| crystal | symmetry | theory | mean atomic volume [Å³ per atom] | experiment |
|---|---|---|---|---|
| RbPb2Cl5 | P2_1/c | RPBE | 39.0 | - |
| diopside (CaMgSi2O6) | C2/c | revPBE+D3 | 11.0 | volume 10.98 Å³/atom (diffraction) |
| RhSb3 | Im-3 | revPBE+D3 | 24.4 | volume 24.59 Å³/atom (diffraction) |
| β-tungsten oxide (W10O29) | - | RPBE | 14.5 | volume 13.67 Å³/atom (diffraction) |
| beryllonite (sodium beryllium phosphate) | - | LDA | 10.3 | volume 10.74 Å³/atom (diffraction) |
| lithium borohydride (LiBH4) | Pnma | B3LYP | 9.1 | - |
| orthorhombic dimolybdenum carbide | - | HSEsol | 12.0 | - |
| iron disilicide (FeSi2) | Cmce | HSE06+D3 | 11.6 | volume 12.54 Å³/atom (diffraction) |